First-principles data

Within CHGNet 0.3.0+D3(BJ) (machine-learned potential), MoSSe (P-6m2, hexagonal) (-2.4% uniaxial strain along [1-100]) is found to have a V/N of 18.4 A^3/atom. Within PBE+D3(BJ), In4SeS3 (P1) (+0.75% biaxial strain in the (001) plane) is found to have an effective mass of electrons of 0.26 m0. Pb2SSe (P3m1, trigonal) was studied in PBEsol (remark: without LO-TO splitting), where its highest Γ-point phonon frequency equals 158 cm-1. TiWO5 (Pmn21) was studied in r2SCAN, where its calculated band-gap energy equals 1.50 eV. RbTcO4 (I41/a, tetragonal) (at 3 GPa) was studied in r2SCAN, where its cell length a equals 5.668 Å, its c-axis lattice parameter equals 12.63 Å, its calculated density equals 4.048 g/cm^3, its mean NN distance equals 1.893 Å and its ⟨d_NN⟩ (Rb site, 8-fold coordination) equals 2.826 Å. As measured, RbTcO4 (I41/a) at ambient pressure has a = 5.758, c = 13.54 Å (diffraction). Ru5Ni3 (Pmm2) was studied in PBEsol, where its cell length a equals 2.650 Å, its cell length b equals 4.126 Å, its c-axis lattice parameter equals 9.052 Å, its calculated density equals 11.43 g/cm^3, its mean NN distance equals 2.555 Å and its shortest Ni–neighbor distance in the first coordination shell equals 2.542 Å. Within MEAM (force field), NiFe (R-3m, rhombohedral) (-2% uniaxial strain along [11-20]) is found to have an E_strain of 3.204 meV/atom and a uniaxial stress σ (positive in tension) of -4.668 GPa. Within WC, Fe3Al (Fm-3m, cubic) (at 10 GPa) is found to have an average Fermi velocity of 2.106 10⁵ m/s and a largest single-site spin moment (m_max) of 2.206 μB. Experimentally, Fe3Al (Fm-3m) at ambient pressure has an ordered moment of 1.46 μB (for Fe, Fe II site, average).